Within PBE, SnGeSi2O8 in C2, No. 5 is found to have a volume of 16 Å³ per atom. intermetallic Fe3Co2Mn in P-3m1, No. 164 was studied in MEAM (force field), where its volume equals 12 Å³ per atom. intermetallic NbW5 in Cmmm, No. 65 (at a pressure of 3 GPa) was studied in PET-MAD-S 1.6 (machine-learned potential), where its volume equals 16 Å³ per atom. mercury zinc telluride (HgZnTe2) in P-4m2, No. 115 was studied in PBEsol+SOC, where its volume equals 31 Å³ per atom. Within PET-MAD-S 1.6 (machine-learned potential), Ga4P3As in Amm2, No. 38 (at a pressure of 3 GPa) is found to have a volume of 20 Å³ per atom. Experimentally, WO3 (P4/nmm) has a volume of 13.83 Å³/atom (diffraction). alpha-tungsten(VI) oxide in P4/nmm, No. 129 was studied in PET-OMAD-S (machine-learned potential), where its volume equals 14 Å³ per atom. Within PET-MAD-S 1.6+D3(BJ) (machine-learned potential), Ag6Cr2O8BrCl in P4mm, No. 99 (uniaxial strain ε = -2% along [100]) is found to have a volume of 16 Å³ per atom. SbB3O6 in C2, No. 5 was studied in PBEsol, where its volume equals 11 Å³ per atom. DyBi2O4F in P4/mmm was studied in PBE, where its volume equals 16 Å³ per atom. Within SevenNet-l3i5+D3(BJ) (machine-learned potential), InGa3Se4 in P3m1 (-1.5% biaxial strain in the (0001) plane) is found to have a volume of 25 Å³ per atom. Experiment gives ZnO (P63mc) a volume of 11.90 Å³/atom (293 K, diffraction). Within PBEsol+D3(BJ), wurtzite ZnO in P63mc is found to have a volume of 12 Å³ per atom. In8Te2Se3S3 in P3m1, No. 156 was studied in PBEsol+D3(BJ), where its volume equals 27 Å³ per atom. Within PBE, copper zirconium phosphide (Cu2ZrP2) in P-3m1, No. 164 is found to have a volume of 16 Å³ per atom. aluminum phosphide in Pa-3, No. 205 was studied in PBE, where its volume equals 19 Å³ per atom. Experiment gives AlF3 (R-3c) a volume of 10.92 Å³/atom (diffraction). ReO3-type aluminium fluoride was studied in MACE-MPA-0 (machine-learned potential), where its volume equals 12 Å³ per atom. tin cadmium oxide (SnCdO2) in P4mm, No. 99 (at a pressure of 1.5 GPa) was studied in PBE+D3(BJ), where its volume equals 16 Å³ per atom.